{"compound": "Al2SeS", "space_group": "R3m, rhombohedral", "method": "PBE+D3(BJ)", "volumetric mass density [g/cm^3]": 2.993, "mean nearest-neighbour distance [angstrom]": 2.382, "lattice parameter a [angstrom]": 3.636, "average of the 4 shortest interatomic distances from the Al site [angstrom]": 2.428}
{"compound": "Mo2Se2TeS", "system": "sheet", "method": "vdW-DF-cx", "work function φ [eV]": 5.08}
{"compound": "Ba2ZrSnO6", "space_group": "Fm-3m", "system": "+3.6% shear strain between [001] and [110]", "method": "DFT (PBEsol)", "average high-frequency dielectric constant": 4.687, "static refractive index n(0) averaged over directions": 2.165, "frequency of the lowest Γ-point optical mode (negative values denote imaginary frequencies) [1/cm]": -35.59}
{"compound": "WMoSe2Te2", "space_group": "P3m1, trigonal", "method": "GLLB-SC", "electron effective mass [m_0]": 0.46}
{"compound": "La2TiN2S2", "space_group": "P-6m2, hexagonal", "method": "HSE06 hybrid DFT", "calculated minimum direct band gap [eV]": 0.387}
{"compound": "hcp copper", "system": "-1.2% (11-20) biaxial strain", "method": "DFT (PBEsol)", "atomic volume [Å^3/atom]": 11.2, "observed": "unstrained Cu (Fm-3m): volume 11.50 Å³/atom (diffraction)"}
{"compound": "AgCu2Sn", "space_group": "F-43m, cubic", "system": "at a pressure of 8 GPa", "method": "DFT (PBE)", "calculated band gap [eV]": 0.00}
{"compound": "Au2AsPO8", "space_group": "C2, monoclinic", "system": "+1.5% biaxial strain in (001), no Poisson relaxation", "method": "HSE06@PBE", "calculated band gap [eV]": 3.43}
{"compound": "CaF2-type cobalt disilicide", "system": "[111] axis strained uniaxially by +2.4%", "method": "GFN1-xTB (tight binding)", "remark": "without LO-TO splitting", "highest phonon wavenumber at q = 0 (without LO–TO splitting) [1/cm]": 332}
{"compound": "Ba2SnPbO6", "space_group": "Fm-3m, cubic", "method": "DFT (PBE)", "E_f [eV per atom]": -1.91}
{"compound": "SnSiC2", "space_group": "P63mc, hexagonal", "system": "+1.5% shear, axes [1-100] and [0001]", "method": "r2SCAN meta-GGA", "hole eff. mass (directional harmonic avg.) [m_0]": 0.480, "E(ε) − E(0) [meV/atom]": 0.918, "shear stress σ_s [GPa]": 1.483}
{"compound": "CdSn3Se4", "space_group": "P4mm, tetragonal", "method": "rev-vdW-DF2", "atomic volume [Å^3/atom]": 26.9}